DFT-HSE06 predicts that SrGa2H6 (space group Pa-3) has a calculated min. direct gap of 4.46 eV, a mass per unit volume of 3.29 g/cc and an E_compound − E_competing phases of 84 meV per atom.
In experiments on CdSe (P63mc), the volume is 28.05 Å³/atom (diffraction). r2SCAN+rVV10 gives zinc-blende CdSe (space group F-43m) a volume per atom of 28.4 Å³ per atom.
DFT-HSE06 predicts that LaSmO2Te (space group I4mm) (remark: 4f levels left out) has a calculated band-gap energy of 2.42 eV.
DFT-r2SCAN predicts that V3Ru3Os2CuGe (space group R3m) has a volume per atom of 13.3 Å³ per atom.
optB86b-vdW gives orthorhombic LiB6C8N6 (space group Pmm2) a net spin moment of 0.00 μ_B/atom.
r2SCAN+rVV10 gives In4GeTe5 (space group I4/m) a width of the spectral range with hyperbolic behavior of 0.00 eV, a metric chroma (C*) of 8, a lightness in CIE L*a*b* colour space of 78, an a* (+ red, − green) of -6, a CIELAB b* of -5 and a minimum plasma energy over polarizations of 4.43 eV.
r2SCAN+rVV10 gives a (0001)-oriented surface of trigonal Al2KGeAs (space group P3m1) (remark: may be polar) a surface energy of 0.58 J/m2.
r2SCAN, from the optical spectrum gives cubic LaCa3O4 (space group Pm-3m) an ωp,intra of 3.92 eV.
r2SCAN+rVV10 predicts that orthorhombic TiBaTeO6 (space group Pmc2_1) has a net spin moment of 0.00 μ_B/atom.
G0W0@r2SCAN predicts that Sc3AsSe (space group R3m) (start: r²SCAN) has an inelastic lifetime τ of 2 eV electrons in the G0W0 approximation of 3.7 fs, an electron inelastic mean free path λ at 2 eV in the G0W0 approximation of 0.8 nm, a quasihole lifetime at 2 eV from one-shot GW of 4.4 fs, a hole IMFP at 2 eV (G0W0) of 1.5 nm and an electron inelastic mean free path λ at 5 eV in the G0W0 approximation of 0.4 nm.
DFT-r2SCAN predicts that monoclinic Re2U2C3 (space group C2/m) (wavelength: 633, thickness: 10) has a CIELAB b* of 4, a metric chroma (C*) of 4, a solar absorptance αs (flat surface) of 45 %, a daylight transmittance at a film thickness of 10 nm of 20 %, a width of the spectral range with hyperbolic behavior of 0.00 eV and a polarization contrast in reflectance at 633 nm of 12 points.
Experimentally, CaO (Fm-3m) has a volume of 13.97 Å³/atom (293 K, diffraction). DFT-r2SCAN predicts that CaO (space group P63/mmc) has a volume per atom of 16.4 Å³ per atom.
QSGW predicts that Ba6CoSc2Ta3O18 (space group R-3m) has a calculated band-gap energy of 5.07 eV.
DFT-r2SCAN predicts that lithiated spinel TiLiO2 has an optical transmission window width above the lowest-energy plasmon of 2.22 eV, a metric chroma (C*) of 65, a lightness in CIE L*a*b* colour space of 45, an a* (+ red, − green) of 56, a CIELAB b* of 32 and a minimum plasma energy over polarizations of 1.05 eV.
Boltzmann equation in r2SCAN predicts that orthorhombic SnZnCs4Sb2Te2 (space group Pccm) (temperature: 300) has a r²SCAN-calculated mean κph at room temperature of 0.54 W/(m·K), a lattice contribution to the thermal conductivity along the least conducting axis at room temperature, calculated by solving the BTE with the r²SCAN functional of 0.32 W/(m·K), a ratio of largest to smallest principal lattice thermal conductivity at room temperature from the phonon Boltzmann equation at the r²SCAN level of 2.83, a mean phonon Γ/ω at room temperature (r2SCAN BTE) of 3.84 % and a proportion of κL due to wave-like phonon tunnelling at room temperature (Boltzmann equation, r2SCAN) of 13.65 %.
DFT-r2SCAN predicts that orthorhombic VScC2 (space group Pnma) has a mass per unit volume of 4.57 g/cc, an E_compound − E_competing phases of 94 meV per atom, a cohesive energy of 6.54 eV/atom and a DOS at EF of 0.30 per eV per atom.
r2SCAN+U gives BaSr3Mn4O12 (space group P-3m1) a largest site-resolved magnetic moment of 2.53 μ_B, a saturation magnetisation μ_0M_s of 0.00 T and an E(lowest non-FM order) − E(FM) of -66 meV per magnetic atom.
r2SCAN+rVV10 predicts that trigonal MnGe4Te2 (space group P-3m1) has a shear elastic modulus of 27 GPa and a Young's modulus E of 69 GPa.
r2SCAN+rVV10 predicts that Ca2Y3Te4Cl2 (space group P-3m1) has a minimum plasma energy over polarizations of 0.24 eV, an ωp,mid/ωp,max (principal values) of 1, a solar absorptance αs (flat surface) of 54 %, a daylight transmittance at a film thickness of 200 nm of 14 %, a localized surface plasmon resonance quality factor −ε1/ε2 at 555 nm of 0.00 and a power reflection coefficient at 555 nm of 6 %.
Boltzmann equation in r2SCAN predicts that chalcopyrite Ga0.5Al0.5N (temperature: 300) has a r²SCAN-calculated mean κph at room temperature of 101.0 W/(m·K), a lattice contribution to the thermal conductivity along the least conducting axis at room temperature, calculated by solving the BTE with the r²SCAN functional of 98.31 W/(m·K), a ratio of largest to smallest principal lattice thermal conductivity at room temperature from the phonon Boltzmann equation at the r²SCAN level of 1.08, a mean phonon Γ/ω at room temperature (r2SCAN BTE) of 0.31 % and a proportion of κL due to wave-like phonon tunnelling at room temperature (Boltzmann equation, r2SCAN) of 0.34 %.
DFT-r2SCAN predicts that Zn4Si8O17(BO3)2 (space group C2) has a mass per unit volume of 2.74 g/cc and a cohesive energy of 5.91 eV/atom.
r2SCAN+rVV10 predicts that monoclinic Bi7Te (space group C2/m) has a formation energy of -0.03 eV/atom.
Boltzmann equation in r2SCAN+U gives MgV4O9 (space group P4/n) (remark: without scattering by spins) a ratio of the largest to the smallest principal lattice thermal conductivity at room temperature in r2SCAN with a Hubbard U correction of 1.6, a r2SCAN+U phonon thermal conductivity at room temperature in the direction of poorest heat conduction of 1.31 W/(m·K) and a directionally averaged κL at room temperature (BTE, r2SCAN+U) of 1.80 W/(m·K).
r2SCAN+rVV10 predicts that ZrI2 (space group R-3m) has a shear elastic modulus of 19 GPa and a Young's modulus E of 46 GPa.